Simulation summary

* Ta3ErO9 (P21/m): r2SCAN mean atomic volume 12 Å^3/atom
* Ag2Mg4La (P42/mnm): r2SCAN+rVV10 mean atomic volume 23 Å^3/atom
* Ni2B (I4/mcm): r2SCAN mean atomic volume 9 Å^3/atom [experiment: volume 8.82 Å³/atom (diffraction)]
* TiSe (P-6m2): r2SCAN mean atomic volume 17 Å^3/atom [experiment: TiSe (P63/mmc): volume 17.06 Å³/atom (diffraction)]
* AuPt3 (R-3m): r2SCAN mean atomic volume 16 Å^3/atom
* Ta3Sc2Ge4 (Pnma): r2SCAN mean atomic volume 17 Å^3/atom
* chalcopyrite BeGeAs2: r2SCAN+rVV10 mean atomic volume 20 Å^3/atom
* La2SbN (P21/m): r2SCAN mean atomic volume 27 Å^3/atom
* Y2PbO2 (I4/mmm): r2SCAN mean atomic volume 21 Å^3/atom
* thortveitite-type In2Ge2O7 (C2/m): HSE06 mean atomic volume 13 Å^3/atom [experiment: volume 12.73 Å³/atom (300 K, diffraction)]
* AlPd5Te (P4/mmm): r2SCAN mean atomic volume 17 Å^3/atom
* La2S3 (Pnma): r2SCAN mean atomic volume 25 Å^3/atom [experiment: volume 25.78 Å³/atom (diffraction)]
* ordered Hf0.5Zr4.5In (P4/mmm): r2SCAN+rVV10 mean atomic volume 22 Å^3/atom
* FeCu16Sr7O24 (C2): r2SCAN+U mean atomic volume 13 Å^3/atom
* CdGa2SnO6 (R3): r2SCAN mean atomic volume 11 Å^3/atom
* Li4GeS4 (Pnma): r2SCAN+rVV10 mean atomic volume 18 Å^3/atom [experiment: volume 18.59 Å³/atom (diffraction)]
* hexagonal GeSb2Te4 (R-3m): r2SCAN+D4 mean atomic volume 31 Å^3/atom
* VFe2Se3 (P21/c): HSE06 mean atomic volume 24 Å^3/atom
* FeAsSe (P21/c): r2SCAN mean atomic volume 16 Å^3/atom
* Zn8ZrSi7Sb4As12 (P1): r2SCANh mean atomic volume 23 Å^3/atom
* Li3PS4 (I-42m): r2SCAN mean atomic volume 20 Å^3/atom
* HgLa3O2 (P-3m1): r2SCAN mean atomic volume 22 Å^3/atom
* Ca4As3 (Pbam): r2SCAN+rVV10 mean atomic volume 25 Å^3/atom [experiment: volume 25.64 Å³/atom (150 K, diffraction)]
* Sc5As4Te (Immm): LDA mean atomic volume 20 Å^3/atom